DFT results

## Ga2Ru (Fddd), 3 GPa
HSE results
calculated band gap Eg: 0.58 eV
lab value: Ga2Ru (Fddd) at ambient pressure: optical gap = 0.85 eV (300 K, direct)

## As2Cl2O6Ti (P-3)
evGW0@r2SCAN results
calculated band gap Eg: 6.01 eV

## SrInF6 (Fm-3m)
HSE results
calculated band gap Eg: 0.00 eV

## B19 AuTi martensite, +1.5% biaxial strain parallel to (001)
HSE results
calculated band gap Eg: 0.00 eV

## GeLi2S3SeTh (Pm)
DD-r2SCANH results
calculated band gap Eg: 2.18 eV

## AuV (P4/mmm)
HISS results
calculated band gap Eg: 0.00 eV

## SnGeSi4 (Cm)
r2SCAN+rVV10 results
calculated band gap Eg: 0.48 eV

## AlN6Sc5 (Pmmm)
SCAN results
calculated band gap Eg: 0.54 eV

## Mg4CdZnO6 (P-3m1), -2.4% uniaxial strain along [0001]
WC results
calculated band gap Eg: 2.40 eV

## beta-CuPd, 12 GPa
HSE results
calculated band gap Eg: 0.00 eV
lab value: CuPd (Pm-3m) at ambient pressure: band gap = 0 eV (metallic, no gap)

## Al2In3NSb4 (R3m)
sX-LDA results
calculated band gap Eg: 0.00 eV

## Cl4CsGeRb (I4mm), +1% axial strain in the [110] direction
TASK results
calculated band gap Eg: 2.25 eV

## Ca2Cu3Sn (R-3m), using the Ca2Pt3Sn cell parameters
HISS+SOC results
calculated band gap Eg: 0.00 eV

## TlAlPAs (Cm)
evGW@r2SCAN results
calculated band gap Eg: 0.96 eV

## BaCu2HfS4 (I222), +2.4% uniaxial strain along [100], other dimensions held
GW (G0W0 from r2SCAN) results
calculated band gap Eg: 2.22 eV

## C2Mg2Sc3Sn2Ti (Fmmm)
HSE results
calculated band gap Eg: 0.00 eV

## HfZr2RuN4 (P-6m2), on the lattice of HfZr2TiN4
HSE results
calculated band gap Eg: 0.00 eV

## TeSe3 (R-3c)
HSE12 results
calculated band gap Eg: 0.00 eV

## Cu3Mg3S4Te2 (P3m1), 4 GPa
r²SCAN results
calculated band gap Eg: 0.00 eV

## BaLu2S4 (Fd-3m)
GGA-PBEsol results
calculated band gap Eg: 2.24 eV

## F3OW (Cmcm), +1.6% biaxial strain parallel to (100)
HSE results
calculated band gap Eg: 0.00 eV

## AlAsIn2P2 (I-4m2), 3 GPa
DD-RSH-CAM results
calculated band gap Eg: 1.87 eV

## O6Pb3W (C2/m)
HSEsol results
calculated band gap Eg: 2.53 eV

## Al2As3In2P (Amm2)
HSE results
calculated band gap Eg: 1.66 eV